{"compound": "Al2Ag2Mg", "space_group": "C2/m, no. 12", "system": "under biaxial strain of +3.6% in the (001) plane", "method": "HSE06", "remark": "without LO-TO splitting", "top optical phonon [cm⁻¹]": 279}
{"compound": "Pb4SSe2Te", "space_group": "R3m, no. 160", "method": "HSE06", "volume [Å³ per atom]": 29.8}
{"compound": "K2TaNbO6", "space_group": "Imm2", "system": "+2% biaxial strain in the (010) plane, other dimensions held", "method": "r2SCAN", "energy relative to the unstrained cell [meV/atom]": 8.339, "mean in-plane stress, positive in tension [GPa]": 4.668}
{"compound": "Ru2LaSiAs", "space_group": "I4mm, no. 107", "system": "under 4 GPa", "method": "PBEsol", "volume [Å³ per atom]": 17.2}
{"compound": "LuCaTeSe", "space_group": "R3m, no. 160", "method": "r²SCAN-L", "remark": "doubtful: it includes the strain energy of another functional's geometry", "energy of formation [eV per atom]": -1.70}
{"compound": "ScCo2BSi", "space_group": "I4mm", "method": "PBEsol", "elastic constant C33 [GPa]": 298.2, "elastic constant C44 [GPa]": 129.4, "Drude plasma energy (mean over directions) [eV]": 4.911, "Drude plasma energy (in the basal plane) [eV]": 4.201, "Drude plasma energy (along c) [eV]": 6.087, "resistivity times mean free path, ρλ (mean over directions) [10⁻¹⁶ Ω m²]": 11.01}
{"compound": "AlNiGe", "space_group": "F-43m, no. 216", "system": "uniaxially strained by +2.4% along [110], zero transverse strain", "method": "PBEsol", "lowest optical phonon at the zone centre (negative if imaginary) [cm⁻¹]": 196.2}
{"compound": "coesite (silica)", "space_group": "C2/c, no. 15", "system": "under biaxial strain of +1% in the (010) plane", "method": "PBEsol+D3(BJ)", "theoretical smallest direct gap [eV]": 5.822, "expt.": "unstrained SiO2 (P42/mnm): optical gap = 8.75 eV (single crystal, 290 K, optical absorption threshold)"}